First-principles data

CuScS2 [I-42d, #122]
functional: PET-OMAD-S+D3(BJ) (machine-learned potential)
min. optical phonon freq. at Γ (imag. as negative): 50.26 cm⁻¹

BaSrMoWO8 [I-4m2, #119]
functional: PET-MAD-S 1.6 (machine-learned potential)
incompressibility: 62 GPa

rock-salt NaBr
functional: DFT (r2SCAN)
mean atomic volume: 26.3 Å^3/atom
expt.: volume = 26.65 Å³/atom (305 K, diffraction)

Ag2Al [I4/mmm, #139]
functional: DFT (PBEsol)
min. optical phonon freq. at Γ (imag. as negative): 128.1 cm⁻¹

MgNi2AsP [Fmm2, #42]
functional: DFT (PBEsol)
ρ_calc: 5.824 g/cm3
mean nearest-neighbour distance: 2.371 Å
average distance d_avg from P to the 5 nearest atoms: 2.232 Å
average distance d_avg from As to the 5 nearest atoms: 2.328 Å

NbFe4Au [F-43m], on the lattice of ZrFe4Au
functional: DFT (r2SCAN)
total magnetic moment per atom: 1.50 μB/atom

ZrMo2N3 [P-6m2, #187], with the lattice vectors of ZrNb2N3
functional: DFT (r2SCAN)
remark: doubtful
room-temperature resistivity: 75.0 μΩ-cm

antiperovskite Sc3InN [Pm-3m, #221], uniaxial [111] strain of -3%
functional: HISS
remark: without LO-TO splitting
top zone-centre optical mode: 506 cm⁻¹

CdHg2Zn2S5 [R3m]
functional: r2SCAN+D3(BJ)
formation energy per atom: -0.65 eV atom⁻¹

HfSi2GeSe8 [Cmm2]
functional: hybrid DFT (HSE06)
calculated bandgap: 0.00 eV

double perovskite Ca3WO6, +2.4% biaxial strain in (100), no Poisson relaxation
functional: PET-OMat-S (machine-learned potential)
remark: without LO-TO splitting
top zone-centre optical mode: 742 cm⁻¹
expt.: unstrained Ca3WO6 (P21/c): highest zone-centre phonon = 811 cm⁻¹ (powder, Raman)

ZrTiHfS6 [Cm, #8]
functional: r2SCAN+rVV10
remark: doubtful
me*: 0.78 m0